PBE+D3(BJ) gives ScSe₂TaTe₂ (space group P3m1, trigonal) (uniaxially strained by +2% along [11-20]) an a-axis length of 3.545 Å, a c of 13.52 Å, a density ρ of 7.101 g/cm^3, an avg. NN distance rNN of 2.694 Å, a shortest Sc–neighbor distance in the first coordination shell of 2.570 Å and a maximum first-shell bond length around scandium of 2.575 Å. r²SCAN predicts that MnNi₆S₈ (space group Fm-3m, cubic) (remark: doubtful) has a V/N of 14.1 Å³/atom. r²SCAN gives ordered Mg₀.₂₅Cd₀.₅Zn₀.₂₅Te (space group Cm, monoclinic) (sheared by +3% between the [100] and [010] axes) a computed lowest direct band-gap energy E_dir of 1.595 eV. TPSS gives CdZn2S3 (space group P3m1) (-2.4% uniaxial strain along [1-100]) a conduction-band effective mass of 0.16 m_e. r²SCAN predicts that BaNb₃O₉Sr₂ (space group P4/mmm, tetragonal) (under biaxial strain of +1.6% in the (110) plane) has a N(E) within ~0.4 eV of EF of 0.249 states/eV per atom and a mean in-plane stress (negative in compression) of 4.859 GPa. optB86b-vdW gives FeO₁₂Pb₄RuTa₂ (space group I4/mmm, tetragonal) (remark: doubtful: it includes the strain energy of another functional's geometry) a formation energy per atom of -1.94 eV atom⁻¹. mBJ predicts that Ge₂LuO₆Ta (space group Fm-3m, cubic) (remark: doubtful) has a directionally averaged hole effective mass (harmonic mean) of 1.808 m_e. GFN1-xTB (tight binding) gives ordered Si₀.₅Ge₀.₅ (space group Ama2, orthorhombic) a min. optical phonon freq. at Γ (imag. as negative) of 59.09 1/cm. PBE predicts that ordered KAuI₁.₅Cl₁.₅ (space group Fmm2, orthorhombic) has a V/N of 38.0 Å³/atom. rigid-ion Morse (force field) gives Ca₂O₆SiTi (space group P4/mmm, tetragonal) (uniaxially strained by -1.5% along [001]) a ΔE vs. the undeformed cell of 1.453 meV per atom and a uniaxial stress (+ tensile, − compressive) of -3.001 GPa. PBEsol gives La₂O₆PbZn (space group P4/mmm, tetragonal) a formation energy per atom of -2.09 eV atom⁻¹. LAK gives Sn2GeSi5 (space group Cmm2) a computed E_gap of 0.67 eV. PBEsol predicts that InN₂Tl (space group Cm, monoclinic) (sheared by +4.5% between the [001] and [010] axes) has a ΔE vs. the undeformed cell of 4.579 meV per atom and a tangential stress of 2.021 GPa. HSE06@PBE gives a two-dimensional (2D) nanosheet of GST-124 (in-plane εxx = εyy = +0.75%) a computed E_gap of 0.62 eV. SevenNet-0 (machine-learned potential) gives AlF₇Na₂Ni (space group Imma, orthorhombic) a G_VRH of 33.15 GPa and a Young's modulus (Voigt–Reuss–Hill average) of 83.69 GPa. SCAN gives Mg2ZrTiO6 (space group I4mm) (at 5 GPa) (remark: doubtful: it includes the strain energy of another functional's geometry) an enthalpy difference with respect to the P4/mmm structure of -272.2 meV per atom. PBE predicts that PbSrNb2O6 (space group I-42m) has a density ρ of 7.109 g/cm^3, an avg. NN distance rNN of 2.180 Å, an a-axis length of 5.742 Å, a c of 8.169 Å and a Nb-site bond length averaged over the 6 nearest neighbours of 2.042 Å. PBE gives InGaPAs (space group Cm) (-3% biaxial strain in the (001) plane) a V/N of 24.1 Å³/atom. PBE gives Al₂O₆ScY (space group P-3m1, trigonal) (under biaxial strain of -1% in the (0001) plane) an a-axis length of 3.325 Å, a c of 11.68 Å, a density ρ of 4.212 g/cm^3, an avg. NN distance rNN of 1.938 Å, a shortest O–neighbor distance in the first coordination shell of 1.856 Å and a maximum first-shell bond length around oxygen of 1.920 Å. PBE predicts that O₆Pb₂SnTi (space group Pmm2, orthorhombic) (uniaxially strained by -0.5% along [100]) has an a-axis length of 4.003 Å, a unit-cell parameter b of 7.962 Å, a c of 4.366 Å, a density ρ of 8.078 g/cm^3, an avg. NN distance rNN of 2.058 Å and a shortest Pb–neighbor distance in the first coordination shell of 2.517 Å. PBEsol gives Al₂Cd (space group P-3m1, trigonal) an a-axis length of 2.915 Å, a c of 7.387 Å, a density ρ of 5.082 g/cm^3 and an avg. NN distance rNN of 2.865 Å. PET-OMat-S (machine-learned potential) predicts that Au3PdSn4 (space group P2/m) has a G_VRH of 15.57 GPa and a Young's modulus (Voigt–Reuss–Hill average) of 43.54 GPa. PBE+D3(BJ) gives InSb₃Se₂Te₄ (space group Cm, monoclinic) (remark: doubtful: it includes the strain energy of another functional's geometry) a formation energy per atom of -0.20 eV atom⁻¹. PBE predicts that C₂N₃Zr₅ (space group R-3m, rhombohedral) (under biaxial strain of +1.2% in the (0001) plane) has a N(E) within ~0.2 eV of EF of 0.247 states/eV per atom. PBEsol predicts that CoScSi (space group Pnma, orthorhombic) (uniaxially strained by -2.25% along [100]) has an a-axis length of 6.245 Å, a unit-cell parameter b of 3.959 Å, a c of 6.815 Å, a density ρ of 5.202 g/cm^3, an avg. NN distance rNN of 2.419 Å and a shortest Sc–neighbor distance in the first coordination shell of 2.683 Å. As measured, CoScSi (Pnma) has a = 6.401 Å (powder, Guinier X-ray diffraction, on the paper's own axes). HSE06@PBE predicts that ordered GaTe₀.₅Se₀.₂₅S₀.₂₅ (space group P3m1, trigonal) has a computed lowest direct band-gap energy E_dir of 0.900 eV. r²SCAN gives GeN₄Si₂ (space group Imma, orthorhombic) a V/N of 8.8 Å³/atom. r²SCAN predicts that ordered Ta₀.₅Nb₀.₅Se₄ (space group P422, tetragonal) has a N(E) within ~0.2 eV of EF of 0.241 states/eV per atom. r²SCAN predicts that Cr₃Ge (space group Pm-3m, cubic) (under biaxial strain of -2.25% in the (111) plane) has a V/N of 11.7 Å³/atom. SCAN predicts that W2TeO9 (space group Cmmm) (+1.5% shear strain between [100] and [001]) (remark: doubtful) has a conduction-band effective mass of 0.26 m_e. HSE06 gives BaPbTi2O6 (space group P4/mmm) a computed lowest direct band-gap energy E_dir of 3.144 eV. PBE predicts that ordered Cs₁.₅Na₁.₅OBr (space group Fmmm, orthorhombic) has a V/N of 30.4 Å³/atom.